Simulation summary

We ran HSE06 hybrid DFT on zinc-blende GeSi in F-43m and found that its calculated least direct gap is 2.55 eV.
When the magnesium gallium nitride Mg₃GaN₃ in P2/m is calculated with HSE06 hybrid DFT, the calculated least direct gap is 2.69 eV.
When Al2 O6 Si1 Zn1 in Cmce is calculated with r2SCAN meta-GGA, the calculated least direct gap is 4.60 eV.
In experiments on AlN (F-43m), the smallest direct gap is 5.93 eV (film, spectroscopic ellipsometry). When aluminium nitride in Fd-3 is calculated with HSE06 hybrid DFT, the calculated least direct gap is 4.17 eV.
As measured, SiO2 (P42/mnm) has an optical gap of 8.75 eV (single crystal, 290 K, optical absorption threshold). When silicon(IV) oxide in I-42d is calculated with HSE06 hybrid DFT, the calculated least direct gap is 7.71 eV.
Measurements on Sb2O3 (Pccn) find a band gap of 3.32 eV (powder, UV-Vis diffuse reflectance). When Sb2O3 in Fd-3m is calculated with HSE06 hybrid DFT, the calculated least direct gap is 4.51 eV.
We ran r2SCAN meta-GGA on the aluminum iridium oxide Al₂IrO₅ in P-1 and found that its calculated least direct gap is 0.49 eV.
We ran r2SCAN+rVV10 on CmPS3 in P21/c and found that its calculated least direct gap is 2.04 eV.
Experimentally, AgBr (phase not stated) has a smallest direct gap of 4.44 eV (4.2 K, exciton peak plus binding energy, optical absorption). When B3 silver monobromide is calculated with HSE06 hybrid DFT, the calculated least direct gap is 2.43 eV.
When barium monoferrite (BaFe₂S₄) in I4/m is calculated with HSE06 hybrid DFT, the calculated least direct gap is 2.66 eV.
When NiSc3O6 in R-3 is calculated with r2SCAN+U, the calculated least direct gap is 0.68 eV.
We ran r2SCAN+rVV10 on As2 In4 Se3 in Cc and found that its calculated least direct gap is 0.88 eV.
When SbCNS3F6 in P-1 is calculated with HSE06 hybrid DFT, the calculated least direct gap is 2.30 eV.
When O14 Sr6 in C2/m is calculated with r2SCAN meta-GGA, the calculated least direct gap is 0.63 eV.
When Ag2Be2SnS5 in P21/c is calculated with r2SCAN+rVV10, the calculated least direct gap is 1.71 eV.
We ran r2SCAN meta-GGA on Al2BN3 in P21 and found that its calculated least direct gap is 3.11 eV.
When K2CaTe2 in Ibam is calculated with r2SCAN+rVV10, the calculated least direct gap is 3.03 eV.
When the nickel hafnium oxide Ni₂HfO₄ in Cmmm is calculated with r2SCAN+U, the calculated least direct gap is 3.20 eV.
When Ca2 Cl2 O1 in R-3m is calculated with HSE06 hybrid DFT, the calculated least direct gap is 6.30 eV.
In the lab, NiMnO3 (rhombohedral, R-3) shows a band gap of 2.2 eV (nanostructure, UV-visible absorption). When the nickel manganese oxide NiMnO₃ in P-1 is calculated with r2SCAN meta-GGA, the calculated least direct gap is 0.99 eV.
When RbB4CN3 in P-6m2 is calculated with HSE06 hybrid DFT, the calculated least direct gap is 1.69 eV.
We ran r2SCAN+U on Li2Al2CrO5 in C2/m and found that its calculated least direct gap is 1.52 eV.
When the aluminum tungsten oxide AlWO₅ in P-1 is calculated with HSE06+D3, the calculated least direct gap is 4.19 eV and the density is 6.29 g/cm³.
When the sodium osmium fluoride Na₂OsF₇ in P-3 is calculated with r2SCAN meta-GGA, the calculated least direct gap is 2.10 eV.
We ran HSE06 hybrid DFT on the lithium beryllium phosphide LiBeP in P4/nmm and found that its calculated least direct gap is 2.23 eV.
When Cd0.75Hg0.25Te (alloy, F-43m) is measured, the optical gap is 1.03 eV (film, electrodeposited, annealed at 300 C, optical absorption). We ran r2SCAN+rVV10 on the mercury cadmium telluride HgCd₃Te₄ in Pmn2₁ and found that its calculated least direct gap is 0.77 eV.
We ran r2SCAN meta-GGA on ZnPdScF7 in P21/c and found that its calculated least direct gap is 0.65 eV.
We ran r2SCAN meta-GGA on K4BN2Cl in P-1 and found that its calculated least direct gap is 1.84 eV.
Experiment gives Ge (P43212) a density of 5880 kg/m³ (γ, tP12, metastable, decompressed from high pressure). We ran HSE06 hybrid DFT on Ge in P43212 and found that its calculated least direct gap is 0.97 eV, its density is 5.81 g/cm³ and its energy above competing phases is 167 meV/atom.
When B1 H3 Hg1 Te1 in P3₁ is calculated with HSE06 hybrid DFT, the calculated least direct gap is 3.38 eV.
When the rubidium cobalt oxide RbCoO₂ in C2/c is calculated with r2SCAN+U, the calculated least direct gap is 1.40 eV.
When Ba3 K2 Nb2 O13 Re2 in Amm2 is calculated with HSE06 hybrid DFT, the calculated least direct gap is 1.37 eV.